Calculated properties

Crystal & Symmetry & Theory & Remark & Result & observed \\
\hline
SrZnSnSe4 & Ama2 & HSE06 & - & electronic permittivity 5.91; refractive index 2.43; birefringence 0.289; reflectance below the gap 0.174; electronic polarisability 29.0 Å³ per formula unit & - \\
tetragonal UK$_{2}$GeO$_{6}$ & P4$_{2}$/m, tetragonal & r2SCAN & - & electronic permittivity 3.26; ionic permittivity 12.8; refractive index 1.81; birefringence 0.007; reflectance below the gap 0.083; electronic polarisability 16.7 Å³ per formula unit & - \\
KYSiS4 & P21 & HSE06 & - & electronic permittivity 4.11; refractive index 2.03; birefringence 0.247; reflectance below the gap 0.115; electronic polarisability 21.1 Å³ per formula unit & - \\
monoclinic ZnTlPO$_{4}$ & P2$_{1}$, monoclinic & HSE06 & - & electronic permittivity 3.13; refractive index 1.77; birefringence 0.002; reflectance below the gap 0.077; electronic polarisability 10.4 Å³ per formula unit & - \\
CuScSnSeS2 & Cmcm & r2SCAN & has imaginary modes & electronic permittivity 11.7; refractive index 3.42; birefringence 0.255; reflectance below the gap 0.300; electronic polarisability 23.1 Å³ per formula unit; highest polar longitudinal frequency 319 cm-1 & - \\
monoclinic HfSe$_{2}$O$_{6}$ & P2$_{1}$/c, monoclinic & r2SCAN & - & electronic permittivity 3.40; ionic permittivity 8.79; refractive index 1.84; birefringence 0.154; reflectance below the gap 0.088; electronic polarisability 15.0 Å³ per formula unit & - \\
tetragonal Ba$_{4}$Bi$_{2}$S (barium bismuth sulfide) & I4/mmm, tetragonal & HSE06 & - & electronic permittivity 9.03; refractive index 3.00; birefringence 0.145; reflectance below the gap 0.251; electronic polarisability 53.8 Å³ per formula unit & - \\
rhombohedral CaNiSe$_{2}$O$_{8}$ & R$\bar{3}$, rhombohedral & r2SCAN+U and HSE06 & has imaginary modes & electronic permittivity 3.22; refractive index 1.79; birefringence 0.049; reflectance below the gap 0.081; electronic polarisability 14.7 Å³ per formula unit; highest polar longitudinal frequency 922 cm-1 & - \\
monoclinic Na$_{2}$SeO$_{3}$ & P2$_{1}$/c, monoclinic & HSE06 & - & electronic permittivity 2.68; refractive index 1.64; birefringence 0.100; reflectance below the gap 0.058; electronic polarisability 7.05 Å³ per formula unit & - \\
monoclinic N$_{2}$H$_{7}$VO$_{5}$P & P2$_{1}$, monoclinic & HSE06 & - & electronic permittivity 2.74; refractive index 1.66; birefringence 0.056; reflectance below the gap 0.061; electronic polarisability 11.9 Å³ per formula unit & - \\
tetragonal MnSrSbF & P4/nmm, tetragonal & HSE06 & - & electronic permittivity 6.77; refractive index 2.60; birefringence 0.587; reflectance below the gap 0.198; electronic polarisability 13.9 Å³ per formula unit & - \\
Ba₃ZnIrO₆ & #15 & HSE06 & - & electronic permittivity 4.56; refractive index 2.13; birefringence 0.164; reflectance below the gap 0.131; electronic polarisability 22.1 Å³ per formula unit & - \\
NiO2 & R-3m & HSE06 & - & electronic permittivity 8.74; refractive index 2.96; birefringence 1.560; reflectance below the gap 0.245; electronic polarisability 5.01 Å³ per formula unit & - \\
hexagonal CrSi$_{2}$ & - & HSE06 & - & electronic permittivity 23.5; refractive index 4.85; birefringence 0.462; reflectance below the gap 0.433; electronic polarisability 7.32 Å³ per formula unit & electronic permittivity 30 (optical reflectivity); CrSi2 (P6222): refractive index 0.314 (at 112.7 nm, polycrystalline film, synchrotron ellipsometry) \\
orthorhombic CaMgO$_{2}$ (calcium magnesium oxide) & Pmmn, orthorhombic & HSE06 & - & electronic permittivity 3.26; refractive index 1.81; birefringence 0.019; reflectance below the gap 0.082; electronic polarisability 4.75 Å³ per formula unit & - \\
K2Zn2Be2Si3O11 & Imma & HSE06 & - & electronic permittivity 2.62; refractive index 1.62; birefringence 0.014; reflectance below the gap 0.056; electronic polarisability 20.3 Å³ per formula unit & - \\
ScAlSe₃ & #40 & HSE06 & - & electronic permittivity 5.60; refractive index 2.37; birefringence 0.384; reflectance below the gap 0.165; electronic polarisability 19.1 Å³ per formula unit & - \\
orthorhombic Fe$_{2}$SrOS$_{2}$ & Pmmn, orthorhombic & HSE06 & - & electronic permittivity 6.58; refractive index 2.57; birefringence 0.749; reflectance below the gap 0.193; electronic polarisability 17.4 Å³ per formula unit & - \\
tetragonal MgMnGa$_{4}$Se$_{8}$ (magnesium manganese gallium selenide) & P$\bar{4}$, tetragonal & r2SCAN+rVV10 and HSE06 & - & electronic permittivity 6.00; ionic permittivity 2.80; refractive index 2.45; birefringence 0.042; reflectance below the gap 0.177; electronic polarisability 51.9 Å³ per formula unit & - \\
trigonal Mg$_{3}$Ta$_{6}$O$_{11}$ (magnesium tantalum oxide) & P$\bar{3}$m1, trigonal & HSE06 & - & electronic permittivity 5.79; refractive index 2.41; birefringence 0.380; reflectance below the gap 0.170; electronic polarisability 34.7 Å³ per formula unit & - \\
monoclinic ZnTiNb$_{2}$O$_{8}$ (zinc titanium niobium oxide) & P2, monoclinic & HSE06 & - & electronic permittivity 5.25; refractive index 2.29; birefringence 0.212; reflectance below the gap 0.154; electronic polarisability 18.5 Å³ per formula unit & - \\
rhombohedral MgWF$_{6}$ (magnesium tungsten fluoride) & R$\bar{3}$, rhombohedral & r2SCAN+U and HSE06 & - & electronic permittivity 2.16; ionic permittivity 2.85; refractive index 1.47; birefringence 0.008; reflectance below the gap 0.036; electronic polarisability 7.11 Å³ per formula unit & - \\
monoclinic KNd$_{2}$NbO$_{6}$ (potassium neodymium niobium oxide) & C2/m, monoclinic & HSE06 & - & electronic permittivity 3.67; refractive index 1.92; birefringence 0.033; reflectance below the gap 0.099; electronic polarisability 17.0 Å³ per formula unit & - \\
tetragonal LaPS$_{4}$ & I4$_{1}$/acd, tetragonal & HSE06 & - & electronic permittivity 4.97; refractive index 2.23; birefringence 0.074; reflectance below the gap 0.145; electronic polarisability 20.1 Å³ per formula unit & - \\